| Formula | Symmetry | lab value | Method | Remark | Total magnetic moment per atom [μ_B/atom] |
|---|---|---|---|---|---|
| tetragonal EuPd2Si2 | I4/mmm, #139 | - | PBE0 | in its own antiferromagnetic order | 0.0 |
| hexagonal CrH | - | - | LAK | in its own antiferromagnetic order | 0.0 |
| C15 LuRh2 | Fd-3m, #227 | - | MS2 | - | 0.0 |
| monoclinic NbSe3 | P2_1/m, #11 | - | r²SCAN+D4 | - | 0.0 |
| hexagonal PbTaSe2 | P-6m2, #187 | - | revTPSS | - | 0.0 |
| alpha-MnAs | - | saturation moment per atom = 1.8 μB (polycrystal, 2 K, SQUID magnetometry) | revPBE+D3 | in its own antiferromagnetic order | 0.0 |
| hexagonal Y5Pb3 | P6_3/mcm, #193 | - | LDA | - | 0.0 |
| hexagonal LuCo3B2 | P6/mmm, #191 | - | vdW-DF-cx | - | 0.0 |